{"formula": "KZnSb", "sg": "#187", "case": "+3% (0001) biaxial strain", "xc": "PBEsol+D3", "calculated VBM–CBM gap [eV]": 0.17}
{"formula": "rock-salt NaF", "sg": "Fm-3m", "case": "-0.5% biaxial strain in the (001) plane", "xc": "GW (G₀W₀@PBE)", "calculated VBM–CBM gap [eV]": 10.62, "experimental value": "unstrained NaF (NaCl structure, Fm-3m): band gap 11.6 eV"}
{"formula": "hcp yttrium", "xc": "PBEsol", "c13 [GPa]": 24.14, "c33 [GPa]": 83.40, "c44 [GPa]": 25.93, "Poisson's ratio from the Hill-averaged bulk and shear moduli": 0.239, "polycrystalline P-wave velocity [km s⁻¹]": 4.061, "polycrystalline transverse sound velocity [km s⁻¹]": 2.378, "experimental value": "C13 21 GPa (hcp, single crystal, 350 K), C33 76.9 GPa (hcp, single crystal, 300 K), C44 24.7 GPa (α, hcp, single crystal), Poisson's ratio 0.27 (α), longitudinal speed of sound 4280 m/s, or 4.28 km/s (α), transverse speed of sound 2420 m/s (α)"}
{"formula": "wurtzite zinc oxide", "case": "+0.75% (0001) biaxial strain", "xc": "r2SCAN", "average volume per atom [A^3/atom]": 11.9, "experimental value": "unstrained ZnO (P63mc): volume 11.90 Å³/atom (293 K, diffraction)"}
{"formula": "CsCl-type rhodium aluminide", "xc": "r2SCAN", "λep": 0.116, "conduction-electron mean free path at 300 K [nm]": 59.82}
{"formula": "wurtzite boron nitride", "case": "+2% biaxial strain parallel to (101̄0), zero out-of-plane strain", "xc": "PBEsol", "lowest Γ-point phonon frequency excluding acoustic modes (imaginary reported as negative) [1/cm]": 463.1}
{"formula": "MgHgS₂", "sg": "#115", "case": "-1% (001) biaxial strain", "xc": "PET-OMat-S (machine-learned potential)", "lattice thermal conductivity at 300 K, averaged over x, y and z [W/(m·K)]": 2.583, "basal-plane (⊥ c) lattice thermal conductivity at T = 300 K [W/(m·K)]": 3.196, "c-axis κ_lat at 300 K [W/(m·K)]": 1.357, "κl,avg (300 K, no isotope scattering) [W/(m·K)]": 2.619}
{"formula": "NaCl-type hafnium carbide", "case": "-1% (001) biaxial strain", "xc": "PBEsol+SOC", "electronic DOS in a window of about ±0.2 eV centered on the Fermi energy [states/eV per atom]": 0.131, "strain energy [meV/atom]": 4.899, "average in-plane stress (σxx + σyy)/2 (tensile > 0) [GPa]": -6.542}
{"formula": "MgCu2-type ZrZn₂", "case": "under uniaxial strain of -3% in the [001] direction, other dimensions fixed", "xc": "PBEsol", "ρ × λ parallel to the c axis [10⁻¹⁶ Ω m²]": 9.894, "strain energy [meV/atom]": 9.304, "applied uniaxial stress (σ > 0 for tension) [GPa]": -6.567}
{"formula": "SnSi₃", "sg": "#115", "xc": "PBEsol", "remark": "doubtful: the gap is so narrow that the bands may be crossed or inverted", "calculated minimum vertical band gap [eV]": 0.404}
{"formula": "SiGe", "sg": "P-3m1", "case": "+2.4% uniaxial strain along [0001]", "xc": "GFN1-xTB (tight binding)", "average volume per atom [A^3/atom]": 23.4}
{"formula": "hcp scandium", "sg": "#194", "case": "under an applied pressure of 4.5 GPa", "xc": "PBEsol", "relative volume change [%]": -6.702}